MnCrVS3 (Cc) | r2SCAN | E_form -1.07 eV atom⁻¹
LiNiN (P21/c) | r2SCAN+rVV10 | E_form -0.28 eV atom⁻¹
manganese(III) oxide hydroxide (Pmn2_1) | r2SCAN+U+rVV10 | E_form -1.69 eV atom⁻¹; vs experiment: MnO(OH) (monoclinic, P21/c): formation enthalpy -577 kJ/mol (298 K)
rock-salt LuTe (Fm-3m), no spin | r2SCAN | E_form -1.23 eV atom⁻¹
Bi2Br9Rb3 (P321) | r2SCAN+rVV10 | E_form -1.35 eV atom⁻¹
F6InTa (R-3) | r2SCAN+U | E_form -3.13 eV atom⁻¹
Ta3BN (Pnma) | PBE | E_form -0.84 eV atom⁻¹
Mg7S10Y2 (C2/m) | HSE06 | E_form -1.77 eV atom⁻¹
FeMo3Zr2 (P6_3/mmc) | r2SCAN | E_form -0.09 eV atom⁻¹
BaMg2Bi2 (P-3m1) | r2SCANh | E_form -0.84 eV atom⁻¹
GdHgRbS3 (Cmcm) | r2SCAN | E_form -1.47 eV atom⁻¹
ILaRh (P-3m1) | vdW-DF-cx | E_form -1.06 eV atom⁻¹
AgCrS4Sb (Imma) | r2SCAN | E_form -0.54 eV atom⁻¹
Ba2CeO6Pa (C2/m) | r2SCAN | E_form -3.57 eV atom⁻¹
FeGa4N5 (C2) | r2SCAN | E_form -0.52 eV atom⁻¹
AsTeZr (Pnma) | r2SCAN | E_form -0.83 eV atom⁻¹
BCsF6Rb2 (P-4m2) | r2SCAN | E_form -3.02 eV atom⁻¹
terbium orthoniobate (C2/m) | r2SCAN | E_form -3.35 eV atom⁻¹
HgCoF5 (C2/c) | r2SCAN+U | E_form -1.90 eV atom⁻¹
(C3NSCl3)2(Cl2) (P-1) | r2SCAN+D4 | E_form 0.00 eV atom⁻¹
Al3O7P (R3m) | r2SCAN | E_form -3.05 eV atom⁻¹
cesium tetraiodogallate (F-43m) | r2SCAN+rVV10 | E_form -0.91 eV atom⁻¹
AgC2Na (P4/mmm) | HSEsol | E_form 0.48 eV atom⁻¹
Ta5O8Cl7 (Cmmm) | r2SCAN | E_form -2.42 eV atom⁻¹
B2MoTi2 (P4/mbm) | r2SCAN | E_form -0.72 eV atom⁻¹
NiO3V (C2/m) | r2SCAN | E_form -2.01 eV atom⁻¹
monoclinic dibarium titanate | HSE06 | E_form -3.12 eV atom⁻¹; vs experiment: formation enthalpy -2243 kJ/mol
Fe2OF4·2H2O (Cmce) | r2SCAN+U | E_form -1.75 eV atom⁻¹
cubic barium difluoride (Fm-3m) | PBE0 | E_form -4.07 eV atom⁻¹; vs experiment: formation enthalpy -1207.1 kJ/mol (298 K)
NiFe3O5F (P21/c) | r2SCAN+U | E_form -1.73 eV atom⁻¹
BiU2N2 (I4/mmm) | PBE | E_form -1.10 eV atom⁻¹
cobaltous chloride (Pbcn) | PBE | E_form -0.55 eV atom⁻¹; vs experiment: CoCl2 (hexagonal, R-3m): formation enthalpy -312.5 kJ/mol (298 K)